At the PBEsol level, Pb$_{2}$ZrSnO$_{6}$ (space group P4mm) (-1% (110) biaxial strain) shows an average volume per atom of 13.9 Å3/atom.
According to revPBE, GaAlN$_{2}$ (space group P3m1) (ordered P3m1 structure with 33% unlike-atom pairs) has an average volume per atom of 11.6 Å3/atom.
According to PBE+D3(BJ), GeSiN$_{2}$ (space group R3m) (-1% (0001) biaxial strain) has an average volume per atom of 12.9 Å3/atom.
At the rSCAN level, ZrTi (space group Pm-3m) (at 10 GPa) shows an average volume per atom of 18.1 Å3/atom.
Experiment gives PbBr2 (Pnma) a volume of 30.32 Å³/atom (diffraction). At the PBE level, PbBr2 (space group P42/mnm) shows an average volume per atom of 39.7 Å3/atom.
At the r²SCAN level, Ta$_{5}$W$_{2}$C$_{7}$ (space group R-3m) (at 10 GPa) shows an average volume per atom of 10.6 Å3/atom.
At the PBE level, NbReB (space group Fmmm) (uniaxial strain ∥ [001]: +3%) shows an average volume per atom of 12.7 Å3/atom.
According to PET-MAD-S 1.6 (machine-learned potential), Mg$_{7}$PbSe$_{6}$Te$_{2}$ (space group Amm2) has an average volume per atom of 29.5 Å3/atom.